Calculated properties

## YSc₂N₃ in Cmcm, orthorhombic
MACE-MPA-0 (machine-learned potential) results
lowest optical phonon at the zone centre (negative if imaginary): 91.91 cm⁻¹

## TiSe in P6₃/mmc, hexagonal, under biaxial strain of -1.2% in the (0001) plane
r²SCAN+rVV10 results
volume: 16.7 Å³/atom
lab value: unstrained TiSe (P63/mmc): volume 17.06 Å³/atom (diffraction)

## AlB₃N₃As in Pmm2, orthorhombic
r²SCAN+D3(BJ) results
remark: doubtful
density of states within about 0.2 eV of the Fermi level: 0.100 states/eV per atom

## CsCu₂Cl₃ in Cmcm, orthorhombic
PBEsol results
calculated smallest direct gap: 1.912 eV
lab value: CsCu2Cl3 (Cmcm): optical gap 4.33 eV (film, 90 K, optical absorption)

## CuGaSn₂O₆ in Pmm2, orthorhombic
MACE-MPA-0 (machine-learned potential) results
remark: without LO-TO splitting
highest zone-center phonon: 668 cm-1

## KLaZr₂Se₆ in P4/mmm, tetragonal, P = 3 GPa
r2SCAN results
volume: 27.2 Å³/atom

## Pb2ZrSnO6 in P4/mmm
PBE results
electron effective mass: 0.28 m_e

## CaMg₂N₂ in P3̄m1, trigonal
WC results
bulk modulus: 100 GPa

## bcc Al
PBEsol results
density of states at the Fermi level: 0.415 states/eV per atom
mean Fermi velocity: 16.42 10⁵ m/s
energy relative to the fcc structure: 104.2 meV/atom

## CaMg₂Bi₂ in P3̄m1, trigonal, under biaxial strain of +1% in the (0001) plane
PBE+D3(BJ) results
calculated smallest direct gap: 0.479 eV

## 6H-SiC in P6₃mc, hexagonal
GLLB-SC results
calculated smallest direct gap: 4.447 eV
lab value: SiC (3C, F-43m): smallest direct gap 5.8 eV (X5v-X1c critical point transition, assigned with band calculation, reflectivity)

## LaSi₂NbO₈ in I4̄m2, tetragonal, under biaxial strain of +2.4% in the (100) plane
LDA results
remark: doubtful: the k-points may have missed a band edge, or a crossing of bands
electron effective mass: 2.61 m_e

## wurtzite InSb
PET-OMAD-S (machine-learned potential) results
volume: 34.6 Å³/atom
lab value: InSb (F-43m): volume 33.98 Å³/atom (diffraction)

## LiH in Fm-3m
PBE+D3(BJ) results
calculated smallest direct gap: 3.079 eV

## Al₄PN₂Sb in P3m1, trigonal
SevenNet-0 (machine-learned potential) results
shear modulus (Hill average): 22.02 GPa
Young's modulus (Hill average): 60.22 GPa
elastic constant C11: 104.1 GPa
elastic constant C12: 46.32 GPa
elastic constant C13: 65.54 GPa
elastic constant C33: 131.2 GPa

## ordered Ta₀.₅Nb₀.₅N in P3m1, trigonal
PBEsol results
formation energy: -0.92 eV/atom

## Al₃AsSb₂ in Imm2, orthorhombic
r2SCAN results
bulk modulus: 62 GPa

## GeBiSbTe4 in R3m, -1% biaxial strain in the (0001) plane
PBEsol results
lattice constant a: 4.227 Å
lattice constant c: 40.06 Å
density: 7.345 g/cm³
mean distance to the nearest neighbour: 2.983 Å
shortest distance from Te to its first shell of neighbours: 2.871 Å
longest distance from Te to its first shell of neighbours: 3.363 Å

## CsRbSn2I6 in P4/mmm
mBJ results
hole mass (harmonic mean over directions): 0.047 m_e

## Pb₇S₅Te₂ in C2/m, monoclinic
PBEsol results
remark: without LO-TO splitting
highest zone-center phonon: 212 cm-1

## GeSi3O8 in C2/m, -1% uniaxial strain along [001]
LDA results
longest distance from Si to its first shell of neighbours: 1.822 Å
mean transverse strain: 0.311 %

## ordered AlP₀.₅As₀.₅ in R3m, rhombohedral
PET-OMat-S (machine-learned potential) results
shear modulus (Hill average): 42.65 GPa
Young's modulus (Hill average): 107.3 GPa
elastic constant C11: 138.2 GPa
elastic constant C12: 45.31 GPa
elastic constant C13: 37.16 GPa
elastic constant C33: 147.5 GPa

## hcp La in P6₃/mmc, hexagonal, under biaxial strain of +2% in the (0001) plane
PET-OMat-S (machine-learned potential) results
energy relative to the unstrained cell: 3.075 meV/atom
mean in-plane stress, positive in tension: 0.614 GPa

## In₂SbBi in R3m, rhombohedral, under biaxial strain of -0.8% in the (0001) plane
PET-OMAD-S (machine-learned potential) results
volume: 35.8 Å³/atom

## SrVSb₂ in I4/mmm, tetragonal
PBEsol results
remark: not the ground state
magnetic moment: 0.13 μB/atom

## beta-Sn3N4 in P63/m
PBE results
remark: doubtful
shear modulus (Hill average): 34.64 GPa
Young's modulus (Hill average): 93.77 GPa
elastic constant C11: 142.1 GPa
elastic constant C12: 96.25 GPa
elastic constant C13: 62.81 GPa
elastic constant C33: 240.7 GPa
lab value: Sn3N4 (γ, spinel, Fd-3m): shear modulus 64 GPa (nanoindentation)

## InGaTe2, sheet
HSE06 results
calculated smallest direct gap: 1.974 eV

## Zn₂SnGeO₆ in R3, rhombohedral
SevenNet-l3i5 (machine-learned potential) results
shear modulus (Hill average): 79.13 GPa
Young's modulus (Hill average): 206.9 GPa
elastic constant C11: 316.0 GPa
elastic constant C12: 146.1 GPa
elastic constant C13: 110.7 GPa
elastic constant C33: 258.3 GPa

## Ta₂V₂TiC₅ in I4/mmm, tetragonal
SevenNet-l3i5 (machine-learned potential) results
elastic constant C44: 117.7 GPa
Poisson's ratio (Hill average): 0.273
longitudinal speed of sound in a polycrystal: 7.579 km/s
transverse speed of sound in a polycrystal: 4.233 km/s
elastic Debye temperature: 644.9 K

## TiW2Ta2 in Cm
PET-OMat-S (machine-learned potential) results
volume: 17.0 Å³/atom

## HgAsSe2 in R-3m
r2SCAN results
density of states within about 0.2 eV of the Fermi level: 0.443 states/eV per atom
mean Fermi velocity: 7.574 10⁵ m/s

## NbAs in I41md, -2.4% biaxial strain in the (001) plane
PBE results
remark: doubtful
energy relative to the unstrained cell: 19.34 meV/atom